DFT results

| Formula | Symmetry | System | Theory | Remark | Formation energy [eV per atom] | observed |
|---|---|---|---|---|---|---|
| V2.5W2.5Si3 | No. 140 | random substitutional alloy | r²SCAN | - | -0.43 | - |
| Al6C3N2 | No. 166 | - | r²SCAN | - | -0.63 | - |
| Si0.381Sn0.619O2 | No. 136 | random substitutional alloy | r²SCAN | - | -2.14 | - |
| Ba3SrTi4O12 | I4mm | - | r²SCAN | - | -3.41 | - |
| chalcopyrite TlCuS2 | I-42d | - | r²SCAN | - | -0.32 | formation enthalpy = -93.59 kJ/mol (298 K, EMF with Cu4RbCl3I2 solid electrolyte) |
| GeSi2As3 | No. 12 | - | r2SCAN+rVV10 | - | -0.09 | - |
| Ge0.625Cu0.375Se | Pnma | random alloy | r2SCAN+rVV10 | The cell didn't keep the structure that is given, since its atoms moved up to 1.9 Å from their sites, so its values are those of a distorted form | -0.14 | - |
| Tb2S2IBr | No. 25 | - | r2SCAN+rVV10 | - | -2.19 | - |
| La3FeGaS7 | No. 173 | - | r²SCAN | - | -1.87 | - |
| GeSe0.75S0.25 | No. 62 | random substitutional alloy | r2SCAN+rVV10 | - | -0.23 | - |
| AgAlS0.5Te1.5 | No. 122 | random substitutional alloy | r2SCAN+rVV10 | - | -0.50 | - |
| greenockite (CdS) | - | - | r2SCAN+rVV10 | - | -0.79 | formation enthalpy = -162 kJ/mol (α (hexagonal), 298 K) |